{"formula": "Ga₂LiPd", "sg": "No. 225", "case": "under an applied pressure of 5 GPa", "xc": "PET-MAD-S 1.6 (machine-learned potential)", "volume [Å³ per atom]": 14, "lab value": "Ga2LiPd (Fm-3m) at ambient pressure: volume = 13.87 Å³/atom (diffraction)"}
{"formula": "ordered WS₁.₅Se₀.₅", "case": "two-dimensional structure, keeping the Re₂S₃Se lattice", "xc": "RPBE", "remark": "doubtful", "electron affinity [eV]": 3.8}